rigid-ion Morse (force field) predicts that rhombohedral BaTiO3 (space group R3m) (remark: doubtful) has an average volume per atom of 12.8 Å3/atom. When BaTiO3 (R3m) is measured, the volume is 12.83 Å³/atom (diffraction). GGA-PBEsol predicts that ordered Ge0.375Si0.625 (space group Cm) has an average volume per atom of 22.0 Å3/atom. MACE-MPA-0 (machine-learned potential) gives Mn3 Ni3 Sn2 (space group Pm) (-1.2% [100] uniaxial strain) an average volume per atom of 14.2 Å3/atom. rigid-ion Morse (force field) predicts that Mg2 O3 Zn1 (space group P-3m1) (biaxial ε∥ = +2.4%, (0001) plane) has an average volume per atom of 9.7 Å3/atom. LDA predicts that ordered Ta0.5Nb0.5Co3 (space group P4/mmm) has an average volume per atom of 11.2 Å3/atom. GGA-PBEsol predicts that Zn3Al2Ge3N8 (space group Cmm2) has an average volume per atom of 11.3 Å3/atom. GGA-PBEsol predicts that As2 Li5 Mo1 N1 (space group P4/mmm) has an average volume per atom of 13.2 Å3/atom. MACE-MPA-0 (machine-learned potential) gives CuAu-ordered Al0.5In0.5As (space group P-4m2) (biaxial ε∥ = +1.2%, (001) plane) an average volume per atom of 26.5 Å3/atom. rSCAN gives Mo3 W4 (space group Fmm2) (-2% [010] uniaxial strain) an average volume per atom of 15.7 Å3/atom. PET-MAD-S 1.6 (machine-learned potential) gives α-GeTe (space group R3m) an average volume per atom of 27.9 Å3/atom. In the lab, GeTe (Fm-3m) shows a volume of 26.81 Å³/atom (diffraction). GGA-PBEsol predicts that ordered Sn0.5Ge0.5S (space group R-3m) has an average volume per atom of 21.3 Å3/atom. GGA-PBE predicts that ordered Si0.5Ge0.25Sn0.25 (space group P3m1) has an average volume per atom of 25.0 Å3/atom.